compound  space group  system  theory  volume [Å³/atom]  experimental value
Mg3Cd2Zn3O8  Cm  under 12 GPa pressure  PET-OMat-S (machine-learned potential)  12.3  -
ZnSn2HgSe4  P2/m  -  PBEsol  23.3  -
SrAgSn  P-6m2  -  MACE-MPA-0 (machine-learned potential)  27.9  -
In12C2P3N  P1  +2.4% (001) biaxial strain  r2SCAN  21.1  -
Ag2ZnSiSSe3  P1  -  r2SCAN  23.1  -
C6H4Br2O2S  Pc  +2% (001) biaxial strain  r2SCAN+D3(BJ)  13.9  -
BeAs2  C2/c  -  revTPSS  19.0  -
Cu6SiGe  Pmm2  -3% uniaxial strain parallel to [100]  r2SCAN  11.9  -
C18H8N4S2  C2/m  under 1 GPa pressure  r2SCAN+D3(BJ)  9.9  -
Ta2GaC MAX phase  -  +2.25% uniaxial strain parallel to [1-100]  MACE-MPA-0 (machine-learned potential)  14.6  -
Ti4FeRh  P4/mmm  -  PBEsol  14.3  -
Rh7Ag  Fm-3m  -1.2% biaxial strain in the (001) plane  PET-MAD-S 1.6 (machine-learned potential)  13.9  -
Cd2Sn2AsSb3  C2  -2.25% biaxial strain in the (100) plane  PET-MAD-S 1.6 (machine-learned potential)  32.5  -
TiMnIrPd  P42/mmc  -  PET-OMat-S (machine-learned potential)  14.5  -
Cs2Lu2Bi2S  I4/mmm  -  PET-OMat-S (machine-learned potential)  38.6  -
Ag2HgSnSe3Te  Cm  -  LDA  28.0  -
C14H4S12  P21  -2.4% uniaxial strain parallel to [100]  PET-MAD-S 1.6+D3(BJ) (machine-learned potential)  15.5  unstrained C14H4S12 (P21): volume 16.21 Å³/atom (210 K, diffraction)
NiCo6Ag  P4/mmm  under 9 GPa pressure  HSE06  11.9  -
Si3Ge5  R3m  -  Tersoff (force field)  21.6  -
Au4Ag2Cd3  C2/m  -0.8% biaxial strain in the (010) plane  r2SCAN+D3(BJ)  18.2  -
FeSbSe  P21/c  -2.4% (001) biaxial strain  PBEsol  16.8  -
In2Al2NAs3  Cmmm  -  r2SCAN  18.4  -
Ce2CuRuSi2  P-4m2  -  PBEsol  18.5  -
Li2MoO4  Fd-3m  -  HSE06  10.7  Li2MoO4 (R-3): volume 13.49 Å³/atom (150 K, diffraction)